formula & symmetry & case & functional & remark & result & measured \\
\hline
In2AlN3 & P3m1 & - & AM05 & - & theoretical direct gap E$_{g}$,dir 0.338 eV & - \\
InSc$_{3}$N$_{4}$ & #187 & - & GW (G₀W₀@PBE) & - & theoretical direct gap E$_{g}$,dir 1.992 eV & - \\
quartz (silicon(IV) oxide) & #154 & +3% [1$\bar{1}$00] uniaxial strain, lateral dimensions fixed & AM05 & - & total energy per atom referenced to zero strain 2.665 meV per atom; uniaxial stress (+ tensile, − compressive) 2.673 GPa & - \\
VNbC$_{2}$ & #123 & lattice parameters set to TaNbC$_{2}$ values & DFT-r2SCAN & - & theoretical energy band gap 0.00 eV & - \\
SrPbHf2O6 & I-42m & - & DFT-PBEsol & - & ρ$_{calc}$ 9.168 g/cc; average nearest-neighbor distance ⟨d$_{NN}$⟩ 2.177 angstrom; lattice parameter a 5.723 angstrom; lattice parameter c 8.269 angstrom; mean distance between the hafnium site and the 6 closest atoms 2.068 angstrom & - \\
In$_{4}$AlSb$_{5}$ & #44 & - & PET-OMAD-S (machine-learned potential) & - & incompressibility 41 GPa & - \\
BN & P63/mmc & - & rVV10 & - & lattice parameter a 2.516 angstrom; lattice parameter c 6.691 angstrom; ρ$_{calc}$ 2.248 g/cc; average nearest-neighbor distance ⟨d$_{NN}$⟩ 1.452 angstrom & a = 2.504, c = 6.666 Å (hexagonal (h-BN)), density 2.255 g/cm³ (hexagonal, 293 K) \\
TaVSe$_{5}$ & #107 & - & DFT-PBE & - & formation energy -0.24 eV per atom & - \\
copper thiogallate & #156 & -3% equibiaxial strain in (0001) & DFT (LDA) & - & near-Fermi-level density of states (DOS, window half-width ≈ 0.2 eV) 0.122 states/eV per atom & - \\
InGaS$_{2}$ & #187 & - & HSE06@PBE & - & theoretical direct gap E$_{g}$,dir 1.766 eV & - \\
Sn$_{4}$S$_{3}$Se$_{5}$ & #8 & -4.5% equibiaxial strain in (010) & rev-vdW-DF2 & - & mean atomic volume 23.5 Å^3/atom & - \\
TiGeSiO$_{6}$ & #3 & -3% uniaxial strain parallel to [010] & GLLB-SC & doubtful & m$_{h}$* (harmonic average over directions) 3.482 m_e & - \\
In$_{2}$Ga$_{2}$P$_{3}$Sb & #38 & - & DFT-PBEsol & without LO-TO splitting & ω$_{max}$(Γ) 328 cm^-1 & - \\
Nb2O5 & Pmm2 & - & rSCAN & - & theoretical energy band gap 1.78 eV & Nb2O5 (amorphous): band gap 3.4 eV \\
WMoS$_{2}$Se$_{2}$ & #6 & - & PBE+D3(BJ) & - & minimum distance from W to its nearest neighbors 2.402 angstrom; maximum first-shell bond length around tungsten 2.530 angstrom & - \\
Lu$_{3}$Fe$_{2}$Si$_{3}$ & #63 & - & DFT-PBE & - & lattice parameter a 4.038 angstrom; lattice constant b 10.24 angstrom; lattice parameter c 13.33 angstrom & - \\
2H-WSe2 & P63/mmc & -1.2% uniaxial strain along [0001] & GW (G₀W₀@PBE) & doubtful & theoretical direct gap E$_{g}$,dir 1.865 eV & unstrained WSe2 (P63/mmc): smallest direct gap 1.69 eV (0 K, reflectance of the A exciton) \\
B1 zinc monoxide & - & -2% equibiaxial strain in (110) & SevenNet-l3i5 (machine-learned potential) & - & total energy per atom referenced to zero strain 6.928 meV per atom; mean biaxial stress (tension positive) -5.458 GPa & - \\
Th3P4-type trizirconium tetranitride & - & - & DFT (LDA) & - & mean atomic volume 10.4 Å^3/atom & volume 10.94 Å³/atom (diffraction) \\
BiSbTe$_{3}$ & #12 & - & r2SCAN+rVV10 & doubtful: it includes the strain energy of another functional's geometry & formation energy -0.13 eV per atom & - \\
LaGdCuO$_{4}$ & #107 & -0.75% equibiaxial strain in (001) & MACE-MPA-0 (machine-learned potential) & - & mean atomic volume 13.7 Å^3/atom & - \\
lutetium orthoniobate & #115 & - & WC & doubtful & electron effective mass m* 0.59 m_e & - \\
In2NbSbO8 & Cm & - & DFT-PBEsol & - & ε$_{s}$ 30.5 & - \\
CaSrTi$_{2}$O$_{6}$ & #38 & -1% equibiaxial strain in (001) & rigid-ion Morse (force field) & doubtful & total energy per atom referenced to zero strain 2.685 meV per atom; mean biaxial stress (tension positive) -3.738 GPa & - \\
YPd$_{4}$B & #191 & - & DFT-PBEsol & - & formation energy -0.64 eV per atom & - \\
titanium(III) bromide & - & two-dimensional crystal, uniaxially strained by -0.75% along a shortest lattice vector & DFT-PBE & - & magnetization M 0.25 μB/atom & - \\
Al$_{5}$N$_{3}$As$_{2}$ & #119 & - & revPBE & - & mean atomic volume 15.0 Å^3/atom & - \\
La$_{2}$RuAlO$_{6}$ & #123 & at a pressure of 4 GPa & DFT-PBE & doubtful & largest atomic spin magnetic moment 0.318 μ_B & - \\
ZrIn3N4 & Pm-3m & - & MACE-MPA-0 (machine-learned potential) & - & aggregate compressional wave velocity V$_{P}$ 5.687 km/s; transverse acoustic velocity v$_{T}$ in polycrystalline form 2.994 km/s; Debye temperature Θ$_{D}$ from the average sound velocity 422.4 K & - \\
rock-salt sodium bromide & - & +2% uniaxial strain parallel to [001] & SevenNet-0 (machine-learned potential) & - & total energy per atom referenced to zero strain 0.983 meV per atom; uniaxial stress (+ tensile, − compressive) 0.552 GPa & - \\
rutile hafnium dioxide & #136 & - & DFT-PBEsol & - & incompressibility 229 GPa & HfO2 (PbCl2 type, Pnma): bulk modulus 340 GPa \\
LaMnSi2 & Cmcm & - & SCAN & - & magnetization M 0.51 μB/atom & net moment 0.45 μB/atom (extrapolated to infinite field, at 4.2 K, by magnetic measurements, on a polycrystal) \\